DFT results

triclinic ordered Hf0.375Zr0.625N [P-1], Vac_Zr^0 (site 2 of 3), 32-atom cell by DFT (PBEsol) -> near-Fermi-level density of states (DOS, window half-width ≈ 0.4 eV) 0.281 states/eV per atom
tetragonal Au1 Pd2 Sn1 [P4/mmm] by vdW-DF2 -> near-Fermi-level density of states (DOS, window half-width ≈ 0.4 eV) 0.514 states/eV per atom
Mn3Sn [P63/mmc] by DFT (LDA) -> near-Fermi-level density of states (DOS, window half-width ≈ 0.4 eV) 1.415 states/eV per atom, spin polarisation of the electronic states near the Fermi level 46.19 %, maximum site-projected spin moment 1.421 μ_B; vs observed: ordered moment 3 μB (for Mn, by neutron diffraction)
B2 ScZn by SCAN+rVV10 -> near-Fermi-level density of states (DOS, window half-width ≈ 0.4 eV) 0.737 states/eV per atom